Calculations on a (10-10)-cut slab of lithium lanthanum arsenide (Li3LaAs2) (about 11 Å thick, with Cu for the outermost Li) with DFT-HSE06 yield an ionisation energy of 5.08 eV.

With WC, we obtain for the (11-20) facet of Ca2AuO2Br [R-3m] (5.7 Å film) an ionisation energy of 3.89 eV.

With N12, we obtain for the (100) surface of Fr4OCl2 [I4/mmm] (14.5 Å film) an ionisation energy of 1.81 eV.

Calculations on the (100) surface of BaZnO2 [Pna21] (12.6 Å film) with DFT (LDA) yield an ionisation energy of 3.22 eV.

With PBEsol+D3(BJ)+U, we obtain for the (100) surface of MgHgZnS3 [Imm2] (7.9 Å film) an ionisation energy of 5.85 eV.

With DFT-PBEsol, we obtain for the (100) facet of bismuth manganite (BiMnO3) [Pnma] (5.6 Å film) an ionisation energy of 4.88 eV.

Calculations on the (11-20) facet of yttrium indium selenide (YInSe2) [R3m] (4.0 Å film) with r2SCAN+SOC yield an ionisation energy of 5.53 eV.

Calculations on the (010) surface of AgIn2Te3I [Cm] (6.7 Å film) with DFT-HSE06 yield an ionisation energy of 5.41 eV.

Calculations on the (101) facet of TlAlPo2 [I4/mcm] (8.1 Å film) with DFT-HSE06 yield an ionisation energy of 4.95 eV.

With DFT-HSE06, we obtain for the (010) facet of Ga2Al3AsSb4 [Cm] (6.4 Å film) an ionisation energy of 5.30 eV.

Calculations on the (001) facet of RuSeTe [P21/c] (12.3 Å film) with DFT-PBEsol (remark: doubtful: this method may have relaxed the cell to another structure than the given one) yield an ionisation energy of 4.53 eV.

Calculations on the (100) facet of In2Ga2S3Se3 [C2] (9.5 Å film) with DFT-HSE06 yield an ionisation energy of 6.29 eV.

Calculations on a (010)-cut slab of Ba-In-Bi compound Ba3In2Bi4 (about 7 Å thick (on the ordered crystal's own axes), with Ga for the outermost In) with HSE12s yield an ionisation energy of 3.49 eV.

Calculations on the (010) facet of Ga2GeO5 [Cmcm] (9.8 Å film) with HISS yield an ionisation energy of 9.78 eV.

Calculations on the (100) facet of MgTl2SiSe4 [I-42m] (4.0 Å film) with DFT-HSE06 yield an ionisation energy of 6.17 eV.

Calculations on the (100) facet of silver zinc vanadium oxide (AgZnVO4) [I-4] (12.6 Å film) with DFT-PBEsol yield an ionisation energy of 6.90 eV.

Calculations on the (11-20) facet of potassium samarium sulfide (KSmS2) [R-3m] (4.1 Å film) with DFT-r2SCAN yield an ionisation energy of 5.18 eV.

With DFT-PBEsol, we obtain for the (100) surface of IrF4 [Fdd2] (9.4 Å film) an ionisation energy of 7.28 eV.

With DFT-HSE06, we obtain for the (010) surface of Al5PAsSb3 [Imm2] (8.4 Å film) an ionisation energy of 5.24 eV.

With HSE06+D3, we obtain for an atomically thin sheet of InSbS [C2/m] (2 layers) an ionisation energy of 5.64 eV.

Calculations on an atomically thin sheet of Li2TeI6 [R-3] (1 layer) with MGGAC yield an ionisation energy of 6.90 eV.

With r2SCAN+SOC, we obtain for the (10-11) facet of lithium calcium silver phosphide (Li2CaAg2P2) [R-3m] (10.9 Å film) an ionisation energy of 3.64 eV.

Calculations on an atomically thin sheet of Ga2TeSe [P3m1] (3 layers) with r2SCAN+D3(BJ) (remark: doubtful) yield an ionisation energy of 4.67 eV.

Calculations on a sheet of Ca2In2S5 [P-3m1] (2 layers) with rVV10 yield an ionisation energy of 5.79 eV.

Calculations on the (001) facet of wolframite-type ferric vanadate (9.5 Å film) with PBEsol+U (remark: not the ground state) yield an ionisation energy of 6.67 eV.

Calculations on the (001) surface of Nb2O2F3 [C2/c] (10.7 Å film) with DFT-PBEsol yield an ionisation energy of 4.22 eV.

Calculations on the (100) surface of PbO2 [Pnma] (12.2 Å film) with DFT-r2SCAN yield an ionisation energy of 7.16 eV.

With HSE12, we obtain for the (11-20) facet of beryllium cadmium zinc telluride (BeCdZnTe3) [P3m1] (4.3 Å film) an ionisation energy of 6.22 eV.

With DFT (LDA), we obtain for an atomically thin sheet of copper hafnium selenide (Cu2HfSe3) [P21/m] (2 layers) an ionisation energy of 5.02 eV.

Calculations on the (010) surface of MgCd2STe2 [Cm] (4.4 Å film) with DFT-HSE06 yield an ionisation energy of 6.35 eV.

With DFT-HSE06, we obtain for the (100) facet of strontium zinc phosphide (SrZn2P2) [I4/mmm] (11.7 Å film) an ionisation energy of 3.99 eV. Measurements on SrZn2P2 (P-3m1) find an ionisation energy of 5 eV (powder, photoelectron yield spectroscopy).

Calculations on the (010) facet of lanthanum gallium selenide (LaGaSe2) [Pmc21] (11.6 Å film) with DFT-r2SCAN yield an ionisation energy of 3.44 eV.